Calculated properties

When CaAg2La in Immm is calculated with AM05, the calculated E_g is 0.00 eV.
We ran PBEsol on KIF2 in P63/mmc (+1.5% biaxial strain in the (10-10) plane) and found that its average volume per atom is 26.0 Å^3/atom.
We ran WC on Bi2Te3 in P21/m and found that its average volume per atom is 34.7 Å^3/atom. As measured, Bi2Te3 (R-3m) has a volume of 33.87 Å³/atom (diffraction).
When NbNi2Si2 in P4/mbm is calculated with HSE06, the calculated E_g is 0.00 eV.
When Zr3GeO8 in I-42m (shear strain of +0.75% between the [001] and [110] directions) is calculated with PBEsol, the calculated E_g is 4.06 eV.
We ran PBEsol on Mg2V2Zr in I4/mmm (remark: not the ground state; doubtful) and found that its average volume per atom is 17.7 Å^3/atom.
We ran HSE06 on BaRuTe in P-6m2 and found that its electronic density of states near the Fermi level (within about 0.2 eV) is 1.034 states/eV per atom.
When Li2TlAsO4 in I-42m is calculated with MVS, the average electron effective mass is 0.70 m_0.
We ran SG4 on ZnCd2Al2Te6 in P1 and found that its ΔH_f is -0.32 eV/atom.
When ordered Mg0.2Hg0.8S0.2Te0.8 in Imm2 (uniaxial strain ε = -1% along [001]) is calculated with WC, the calculated E_g is 0.00 eV.
We ran optB88-vdW on AuCoS2 in R-3m and found that its average volume per atom is 17.2 Å^3/atom.
When ordered Hg0.25Zn0.75S0.75Te0.25 in R3m (uniaxial strain ε = -0.8% along [1-100]) is calculated with r2SCANh+SOC (remark: doubtful: the gap is so narrow that the bands may be crossed or inverted), the calculated E_g is 0.09 eV.
We ran PBEsol on CrMo2Pt6Zn3 in Cmmm (remark: not the ground state) and found that its net spin moment is 0.10 Bohr magnetons per atom.
When ZrAuZn4 in P6/mmm is calculated with vdW-DF-C09, the calculated E_g is 0.00 eV.
We ran r²SCAN on CsPdBr3 in C2/m (+1.5% biaxial strain in the (100) plane) (remark: without LO-TO splitting) and found that its highest optical phonon frequency at Γ is 257 1/cm.
When ordered AlP0.75As0.25 in R3m (at a pressure of 6 GPa) is calculated with PBEsol, the average volume per atom is 19.8 Å^3/atom.
When Bi2Te3-type diindium tritelluride (+4.5% uniaxial deformation along [11-20], cell otherwise fixed) is calculated with optB88-vdW (remark: doubtful: the result may owe much to the strain of another method's geometry), the electronic density of states near the Fermi level (within about 0.2 eV) is 0.321 states/eV per atom.
We ran PET-OMat-S (machine-learned potential) on NbPdGeSi in Pmn21 and found that its arithmetic mean of the Voigt and Reuss shear moduli is 43.18 GPa, its isotropic Young's modulus in the Voigt–Reuss–Hill (VRH) scheme is 117.3 GPa, its Poisson's ratio (Voigt–Reuss–Hill average) is 0.358, its polycrystalline P-wave velocity is 5.117 km/s, its v_t (polycrystal) is 2.404 km/s and its θ_D^el is 315.4 K.
When tantalum tetratelluride (TaTe4) in P4/mcc (shear strain of +1.12% between the [110] and [001] directions) is calculated with PET-OMat-S (machine-learned potential), the energy difference ΔE with respect to the unstrained lattice is 0.132 meV per atom and the shear stress is 0.113 GPa.
We ran r²SCAN on ZrTiZn in P4/mmm and found that its electronic density of states near the Fermi level (within about 0.2 eV) is 0.950 states/eV per atom, its Drude plasma energy ħω_p averaged over directions is 3.463 eV, its ħω_p,ab is 3.780 eV, its intraband plasma frequency ω_p (E ∥ c) is 2.724 eV, its (ρλ)_avg over directions is 12.83 10⁻¹⁶ Ω m² and its (ρλ)_ab is 10.93 10⁻¹⁶ Ω m².
When ordered Mg0.5Zn0.5O in P4/mmm is calculated with r2SCANh, the calculated E_g is 3.24 eV. Measurements on Mg0.5Zn0.5O (alloy) find a band gap of 4.5 eV (film).
We ran r2SCAN+rVV10 on digallium tritelluride (Ga2Te3) in R-3m and found that its lowest zone-centre optic mode frequency (negative when imaginary) is -57.83 1/cm.
We ran r²SCAN on YTaO4 in C2/m and found that its ΔH_f is -3.47 eV/atom. In the lab, YTaO4 (M' monoclinic, P2/c) shows a formation enthalpy of -2067 kJ/mol (powder, 298 K, oxide melt solution calorimetry with literature oxide enthalpies).
When Ga7PAs6 in R3m is calculated with HISS, the calculated smallest direct gap is 1.893 eV.
When L12 TiPd3 in Pm-3m ((001) plane strained biaxially by -1%) is calculated with r2SCAN-L, the electronic density of states near the Fermi level (within about 0.2 eV) is 0.619 states/eV per atom, the average Fermi velocity is 2.034 10⁵ m/s, the energy difference ΔE with respect to the unstrained lattice is 2.597 meV per atom and the average in-plane stress (tensile positive) is -2.678 GPa.
We ran r²SCAN on CsAcTeSe in R3m (uniaxial strain ε = +1% along [11-20]) and found that its static dielectric constant ε_0 is 11.0.
When CuCoS2 in P21/m is calculated with r2SCAN+rVV10, the average volume per atom is 15.8 Å^3/atom.
We ran PBEsol on germanium diarsenide (GeAs2) in Pa-3 and found that its electronic density of states near the Fermi level (within about 0.4 eV) is 0.367 states/eV per atom.
When RbLiPtF6 in P312 is calculated with HSE06, the calculated smallest direct gap is 5.020 eV.
When NiInCu2 in I-4m2 is calculated with r²SCAN, the resistivity ρ at 300 K is 6.2 uOhm cm.
When In5N2PAs2 in Cm is calculated with HISS+SOC, the average volume per atom is 21.3 Å^3/atom.
When Ni2Fe3 in Immm is calculated with r²SCAN (remark: doubtful: it relaxed to a cell whose proportions differ from the given one's by over 8%), the electronic density of states near the Fermi level (within about 0.2 eV) is 0.623 states/eV per atom, the spin polarization near E_F is -57.79 %, the arithmetic mean of the Voigt and Reuss shear moduli is 62.62 GPa, the isotropic Young's modulus in the Voigt–Reuss–Hill (VRH) scheme is 168.6 GPa, the maximum site-projected spin moment is 3.044 μ_B and the Poisson's ratio (Voigt–Reuss–Hill average) is 0.346. When Fe0.60Ni0.40 (alloy, Fm-3m) is measured, the shear modulus is 72 GPa (paramagnetic-state modulus). When Fe0.6Ni0.4 (alloy, Fm-3m) is measured, the ordered moment is 2.44 μB (polycrystal, for Fe, 298 K, disordered, neutron scattering).